Simulation summary

| Crystal | Space group | Case | Theory | Remark | Result | experimental value |
|---|---|---|---|---|---|---|
| Pb3MgSnS5 | I4mm | +3% biaxial strain in the (100) plane | GGA-PBEsol | - | cell length c 29.57 angstrom; density 6.137 g cm⁻³; mean nearest-neighbour distance 2.699 angstrom; shortest center-to-vertex distance in the Sn coordination polyhedron 2.632 angstrom; longest Sn bond length in the first coordination shell 3.367 angstrom; lattice strain perpendicular to the (100) planes -2.012 % | - |
| GeSi₅N₈ | No. 82 | (110) in-plane biaxial strain of -2% | r²SCAN | - | cell length c 6.403 angstrom; density 4.043 g cm⁻³; mean nearest-neighbour distance 1.727 angstrom; shortest center-to-vertex distance in the Si coordination polyhedron 1.705 angstrom; longest Si bond length in the first coordination shell 1.754 angstrom; lattice strain perpendicular to the (110) planes 1.083 % | - |
| InAlO₃ | No. 155 | (101̄0) in-plane biaxial strain of -2% | GGA-PBEsol | - | cell length c 13.32 angstrom; density 6.116 g cm⁻³; mean nearest-neighbour distance 1.945 angstrom; shortest center-to-vertex distance in the In coordination polyhedron 2.047 angstrom; longest In bond length in the first coordination shell 2.314 angstrom; lattice strain perpendicular to the (101̄0) planes 1.753 % | - |
| Cu3In4 | I4/mmm | +3% biaxial strain in the (100) plane | r²SCAN | - | cell length c 28.46 angstrom; density 7.774 g cm⁻³; mean nearest-neighbour distance 2.740 angstrom; shortest center-to-vertex distance in the In coordination polyhedron 2.789 angstrom; longest In bond length in the first coordination shell 3.754 angstrom; lattice strain perpendicular to the (100) planes -2.639 % | - |
| ScBiFe₂O₆ | No. 146 | (0001) in-plane biaxial strain of +4.5% | GGA-PBEsol | doubtful: the run may have ended in a false, metastable or unconverged electronic or spin state | cell length c 13.52 angstrom; density 6.447 g cm⁻³; mean nearest-neighbour distance 2.037 angstrom; shortest center-to-vertex distance in the Bi coordination polyhedron 2.350 angstrom; longest Bi bond length in the first coordination shell 2.384 angstrom; lattice strain perpendicular to the (0001) planes -0.973 % | - |
| BiSb₃Te₆ | No. 160 | (0001) in-plane biaxial strain of +1.5% | PBE+D3(BJ) | - | cell length c 58.94 angstrom; density 6.863 g cm⁻³; mean nearest-neighbour distance 3.063 angstrom; shortest center-to-vertex distance in the Bi coordination polyhedron 3.073 angstrom; longest Bi bond length in the first coordination shell 3.240 angstrom; lattice strain perpendicular to the (0001) planes -1.655 % | - |
| NbW₃O₈ | No. 65 | +4.5% axial strain in the [001] direction | GGA-PBEsol | - | cell length c 5.758 angstrom | - |
| rubidium hexafluoroantimonate | No. 148 | (101̄0) in-plane biaxial strain of +2.4% | GGA-PBEsol | - | cell length c 7.927 angstrom; density 3.894 g cm⁻³; mean nearest-neighbour distance 2.034 angstrom; shortest center-to-vertex distance in the Sb coordination polyhedron 1.909 angstrom; longest Sb bond length in the first coordination shell 1.911 angstrom; lattice strain perpendicular to the (101̄0) planes -0.961 % | unstrained RbSbF6 (R-3): c = 7.861 Å (single crystal, single-crystal X-ray diffraction) |
| SrFeCO₂ | No. 123 | (100) in-plane biaxial strain of +2.4% | GGA-PBEsol | - | cell length c 3.704 angstrom; density 5.277 g cm⁻³; mean nearest-neighbour distance 2.077 angstrom; shortest center-to-vertex distance in the Sr coordination polyhedron 2.689 angstrom; longest Sr bond length in the first coordination shell 2.824 angstrom; lattice strain perpendicular to the (100) planes -2.182 % | - |
| SnSi₅C₆ | No. 156 | (101̄0) in-plane biaxial strain of -1.5% | r²SCAN | - | cell length c 15.36 angstrom; density 4.183 g cm⁻³; mean nearest-neighbour distance 1.876 angstrom; shortest center-to-vertex distance in the Si coordination polyhedron 1.819 angstrom; longest Si bond length in the first coordination shell 1.925 angstrom; lattice strain perpendicular to the (101̄0) planes 0.546 % | - |
| NaLiBa2As2 | P-62m | +3% biaxial strain in the (10-10) plane | GGA-PBE | - | cell length c 9.767 angstrom; density 4.124 g cm⁻³; mean nearest-neighbour distance 3.087 angstrom; shortest center-to-vertex distance in the Na coordination polyhedron 3.042 angstrom; longest Na bond length in the first coordination shell 3.878 angstrom; lattice strain perpendicular to the (101̄0) planes -2.462 % | - |
| Ba2PCl | R-3m | +1.6% uniaxial strain along [11-20] | GGA-PBEsol | - | cell length c 22.18 angstrom; density 4.151 g cm⁻³; mean nearest-neighbour distance 3.184 angstrom; shortest center-to-vertex distance in the Ba coordination polyhedron 3.135 angstrom; longest Ba bond length in the first coordination shell 3.356 angstrom; mean transverse normal strain -0.511 % | unstrained Ba2PCl (anti-α-NaFeO2 type, R-3m): a = 4.63, c = 22.71 Å, density = 4.01 g/cm³ |
| WIrO₆ | No. 123 | (100) in-plane biaxial strain of +1% | GGA-PBE | - | cell length c 3.828 angstrom; density 7.097 g cm⁻³; mean nearest-neighbour distance 1.903 angstrom; shortest center-to-vertex distance in the Ir coordination polyhedron 1.899 angstrom; longest Ir bond length in the first coordination shell 1.914 angstrom; lattice strain perpendicular to the (100) planes -0.779 % | - |
| RbAsF6 | R-3 | -0.8% uniaxial strain along [0001] | GGA-PBE | doubtful | cell length c 15.43 angstrom | - |
| InAlS₃ | No. 194 | +0.5% axial strain in the [112̄0] direction | GGA-PBEsol | - | cell length c 15.20 angstrom; density 3.867 g cm⁻³; mean nearest-neighbour distance 2.414 angstrom; shortest center-to-vertex distance in the S coordination polyhedron 2.272 angstrom; longest S bond length in the first coordination shell 2.653 angstrom; mean transverse normal strain -0.191 % | - |
| GaBAs₂ | No. 160 | (101̄0) in-plane biaxial strain of +2% | GGA-PBEsol | - | cell length c 18.85 angstrom; density 5.118 g cm⁻³; mean nearest-neighbour distance 2.191 angstrom; shortest center-to-vertex distance in the B coordination polyhedron 2.089 angstrom; longest B bond length in the first coordination shell 2.255 angstrom; lattice strain perpendicular to the (101̄0) planes -1.107 % | - |